Simulation summary

DFT (LDA) run on Mo8Ti [I4/mmm], neutral H_i defect, 27-atom cell finished: electronic density of states near the Fermi level (within about 0.4 eV) = 0.585 states/eV per atom
PET-OMat-S (machine-learned potential) run on Cu3AsS4 [P-43m], Ag substituting for Cu, 1 in 12 finished: substitution energy E_sub = 0.55 eV
DFT-PBEsol run on IrSi3U [I4mm], Pd_Ir defect, 1 in 5 finished: electronic density of states near the Fermi level (within about 0.4 eV) = 1.366 states/eV per atom, near-E_F spin polarization = 65.97 %, net magnetic moment of the simulation cell (spin only) = 10.7 Bohr magnetons, largest local magnetic moment (spin contribution) = 2.020 Bohr magnetons
rev-vdW-DF2 run on Al4NiPtRu2 [P4mm], In_Ru defect (14-fold site), 1 in 8 finished: electronic density of states near the Fermi level (within about 0.4 eV) = 0.334 states/eV per atom
r2SCAN+D3(BJ)-ATM run on (110)-oriented Au2PdSn4 surface [C2/m], 7.8 Å film finished: electron work function = 4.38 eV
DFT (r2SCAN) run on CuAlSe2 [P42/m] finished: E_f = -0.63 eV/atom
DFT (r2SCAN) run on (10-10)-oriented Ba3PoSe2 surface [P-3m1], 16.4 Å film finished: valence band maximum below the vacuum level = 3.96 eV
PBEsol+D3(BJ) run on (100)-oriented Au2PRbSe4 surface [I222], 12.8 Å film finished: electron affinity = 2.93 eV
PBEsol+DMFT run on As2NiPdY2 [Pmc21] finished: calculated energy gap = 0.00 eV
hybrid DFT (HSE06) run on MgZnO2 [Pmmn] finished: calculated energy gap = 4.19 eV; vs observed: Mg0.5Zn0.5O (alloy): band gap 4.5 eV (film, metastable solid solution)
DFT-PBEsol run on NbMnIrAl [F-43m] finished: volume per atom = 13.9 Å³/atom
hybrid DFT (HSE06) run on monoclinic Cu2S3Si [Cc] finished: calculated energy gap = 2.61 eV; vs observed: band gap 2.56 eV (powder)